Computed values

| Formula | Symmetry | Case | Theory | Remark | Result | experiment |
|---|---|---|---|---|---|---|
| NiSi2 | Fm-3m | - | r²SCAN+rVV10 | - | N(E) within ~0.2 eV of EF 0.272 states/eV per atom; Fermi-surface average of vF 6.597 10⁵ m/s; ħω_p (directional average) 5.322 eV; ρ0λ averaged over transport directions 13.90 10⁻¹⁶ Ω m² | plasma energy 4.6 eV |
| tetragonal ordered Cd0.5Mg0.5Se | No. 123 | - | DFT (PBEsol) | - | N(E) within ~0.2 eV of EF 0.166 states/eV per atom; Fermi-surface average of vF 3.324 10⁵ m/s | - |
| monoclinic LiNa3Se4Sr2 | No. 8 | - | r2SCAN meta-GGA | - | orientationally averaged electronic relative permittivity εr,∞ 4.075; long-wavelength index of refraction (isotropic average) 2.019 | - |
| AlGa3N4 | Pmm2 | - | BEEF-vdW | - | calculated direct band gap 2.118 eV | AlGa3N4 (alloy, P63mc): band gap 3.95 eV (film, 106 nm, 300 K, spectroscopic ellipsometry) |
| orthorhombic MoNb2Ta4 | No. 65 | - | rSCAN | - | N(E) within ~0.4 eV of EF 0.901 states/eV per atom | - |
| tetragonal AuCs2CuI6 | No. 139 | - | WC | - | calculated band gap 0.91 eV | - |
| monoclinic BaCaNi | No. 11 | -2% uniaxial strain parallel to [100] | DFT (PBEsol) | - | volume 32.7 Å³/atom | - |
| Ga5P3Sb2 | R3m | -0.8% uniaxial strain along [11-20] | SevenNet-0 (machine-learned potential) | without LO-TO splitting | highest Γ-point phonon frequency 340 cm-1 | - |